Calculated properties

crystal & space group & system & functional & calculated direct gap E$_g$,dir [eV] & experiment \\
\hline
8H-ZnS & - & - & HSE06@PBE & 3.415 & band gap = 3.83 eV (8H) \\
BaSnO3 & Imma & -1.6% uniaxial strain along [001] & PBEsol & 0.855 & unstrained BaSnO3 (cubic perovskite, Pm-3m): smallest direct gap = 3.1 eV (single crystal, optical transmission) \\
Zn2PBr & - & sheet, +0.75% uniaxial strain along a shortest lattice vector & PBEsol+D3 & 0.527 & - \\
Sn3S4Se2 & P-3m1 & -1.5% biaxial strain in the (0001) plane & B3LYP & 2.261 & - \\
Na2GeO3 & Cmc21 & - & r2SCAN & 3.990 & - \\
monoclinic BaSO$_3$ & No. 11 & - & HSE06@PBE & 5.839 & - \\
tetragonal SnCO$_4$ & No. 82 & - & PBE+D3 & 3.259 & - \\
trigonal Zn$_2$MgO$_3$ & No. 156 & - & r2SCAN & 1.768 & Zn2MgO3 (alloy, P63mc): band gap = 3.99 eV (film, optical transmission) \\
perovskite TaKO$_3$ & - & under uniaxial strain of +3% in the [110] direction & HSE06@PBE & 4.352 & unstrained TaKO3 (Pm-3m): smallest direct gap = 4.35 eV (single crystal, spectroscopic ellipsometry) \\
monoclinic In8TeSeS6 & Cm & -1.5% (010) biaxial strain & HSE06@PBE & 2.014 & - \\
tetragonal LaLiSb$_2$O$_7$ & No. 119 & -4.5% (001) biaxial strain, out-of-plane dimension fixed & SCAN & 1.368 & - \\
MoTe2 & - & sheet, +4.5% uniaxial strain in its plane, at right angles to a shortest lattice vector, other dimensions held & LDA & 1.033 & - \\